rutile-type ZrO₂
functional: r2SCAN
relative energy of the fluorite structure: -6 meV atom⁻¹

Fe2 O9 W2 in C2/c
functional: HSE06
calculated minimum direct band gap: 3.76 eV
ρ: 6.61 g cm⁻³
energy relative to the most stable decomposition products: 42 meV atom⁻¹

N1 Sr1 in C2/m
functional: r2SCAN
ρ: 3.95 g cm⁻³
energy relative to the most stable decomposition products: -11 meV atom⁻¹
cohesion energy: 3.97 eV per atom

Cu1 Mn1 in P4/mmm
functional: the RPA on formation and cohesion (on r2SCAN's orbitals)
remark: from α-Mn
RPA-calculated E_form: -0.06 eV per atom

Al2 S4 Ti1 in Pnma
functional: HSE06+D3
maximum magnetic moment on an individual atom: 1.42 μB
μ_0M: 0.00 T
energetic preference for ferromagnetism over the lowest-lying alternative ordering: -18 meV per magnetic atom

C1 Co1 Y1 in P4₂/mmc, element: C, hole: whole
functional: r2SCAN, with a whole hole
full-core-hole (FCH) C 1s photoabsorption cross section at the lowest-energy peak: 1.534 Mb

B2 Cr1 in P6₃/mmc, double counting: fixed, bands: r2scan, kelvin: 300
functional: r2SCAN+DMFT at 300 K with a fixed double counting, paramagnetic
paramagnetic DMFT band gap: 0.0 eV
maximum single-axis long-lived local moment of the paramagnetic phase from DMFT: 0.49 μB
maximum root-mean-square z component of the instantaneous local moment in DMFT: 2.04 μB
experiment: B2 Cr1 (P6/mmm): band gap = 0 eV (a metal, no gap)

AgCrF7 in C2/m
functional: r2SCAN+U+rVV10
bulk modulus B_0: 18 GPa